## Ba2GaTaO6 [Fm-3m]
GW (G0W0@HSE06) results
calculated smallest direct gap: 6.007 eV

## Be2Cd2Se3S [Cm]
DD-r2SCANH results
calculated smallest direct gap: 2.944 eV

## CaAuO2 [C2/m]
rVV10 results
calculated smallest direct gap: 1.264 eV

## Sr2MgSb2 [Cmc2_1], -1.6% strain applied along the [001] axis
DD-r2SCANH results
calculated smallest direct gap: 1.899 eV

## CsCaP [P4/nmm], +1% equibiaxial strain in (001)
HSE06 results
calculated smallest direct gap: 2.628 eV

## AlGaSb2O8 [P2], +0.5% biaxial strain in the (001) plane
HSE06 results
calculated smallest direct gap: 3.670 eV

## Sn3Si5 [R3m], at 8 GPa
HSE06 results
calculated smallest direct gap: 0.779 eV

## SbAlF6 [R-3]
HSE06 results
calculated smallest direct gap: 6.084 eV

## Sr3BeN2O [P4/mmm]
TASK results
calculated smallest direct gap: 2.714 eV

## GaAl6As7 [R3m]
M06-2X results
calculated smallest direct gap: 4.745 eV

## Ca2PbBr6 [C2/m], +1.2% equibiaxial strain in (001)
RS-DDH+SOC results
calculated smallest direct gap: 4.639 eV

## wurtzite zinc sulfide [P6_3mc], +1% equibiaxial strain in (10-10)
DD-RSH-CAM results
calculated smallest direct gap: 3.871 eV
experiment: unstrained ZnS (2H, P63mc): band gap 3.91 eV (2 K, gap at Gamma)

## MgCdZnO3 [P3m1], -1.5% equibiaxial strain in (0001)
B1WC results
calculated smallest direct gap: 1.801 eV

## Ga4AlP5 [I-4m2]
PBEsol results
calculated smallest direct gap: 1.441 eV

## MgZn2Se3 [P-4m2]
evGW0@PBEsol results
calculated smallest direct gap: 2.890 eV

## Bi2Se3 [P-421c]
DD-r2SCANH results
calculated smallest direct gap: 1.470 eV
experiment: Bi2Se3 (tetradymite, R-3m): band gap 0.27 eV (298 K)

## InGaSTe2 [Cc], -1.5% equibiaxial strain in (001)
PBEsol+D3(BJ) results
calculated smallest direct gap: 1.196 eV

## Al2CO (aluminum monoxycarbide) [R-3m], +3% equibiaxial strain in (11-20)
HSE06 results
calculated smallest direct gap: 1.345 eV
elastic strain energy: 22.68 meV atom⁻¹
average in-plane stress (tensile positive): 11.50 GPa

## InAl3P3Sb [Amm2], in the unit cell of GaAl3P3Sb
HSE06 results
calculated smallest direct gap: 0.628 eV

## GaBAs2 [R3m], pressurized to 7.5 GPa
TASK results
calculated smallest direct gap: 1.133 eV

## La2O2Se (lanthanum oxyselenide) [I4/mmm]
HSE06 results
calculated smallest direct gap: 3.607 eV

## 1T-platinum disulfide, pressurized to 3 GPa
HSE06+D3(BJ) results
remark: doubtful: the gap is so narrow that the bands may be crossed or inverted
calculated smallest direct gap: 1.163 eV

## NaBi2TaO6 [R3], +3% biaxial strain in the (10-10) plane, other dimensions held
r2SCAN results
calculated smallest direct gap: 3.665 eV

## B1 indium nitride, +1% strain applied along the [111] axis
HSE06 results
calculated smallest direct gap: 1.831 eV
elastic strain energy: 1.306 meV atom⁻¹
σ (uniaxial, tension positive): 3.362 GPa
experiment: unstrained InN (P63mc): band gap 0.7 eV (300 K, direct)

## B-vanadium pentoxide [C2/c], +4.5% equibiaxial strain in (010)
sX-LDA results
calculated smallest direct gap: 2.775 eV
experiment: unstrained V2O5 (Pmmn): smallest direct gap 2.3 eV (powder, diffuse reflectance)

## GaAlPAs [R3m]
PBEsol results
calculated smallest direct gap: 1.158 eV

## orthorhombic perovskite potassium niobate, sheared by +2.25% between the [001] and [100] axes
LDA results
calculated smallest direct gap: 2.992 eV

## Cd2Zn3S5 [R3m]
HSE06 results
calculated smallest direct gap: 2.456 eV

## CdZnSi2SbP3 [P1], pressurized to 6 GPa
PBEsol+D3(BJ) results
calculated smallest direct gap: 0.829 eV

## HgBe3S2Se2 [Pmm2]
evGW0@r2SCAN results
calculated smallest direct gap: 2.824 eV

## In4PAsSb2 [I-4]
HSE06 results
calculated smallest direct gap: 0.470 eV

## Ga2AlN3 [Imm2], +1% equibiaxial strain in (001)
M06 results
calculated smallest direct gap: 4.369 eV
experiment: Ga2AlN3 (alloy, P63mc): band gap 4.09 eV (film, photoluminescence peak)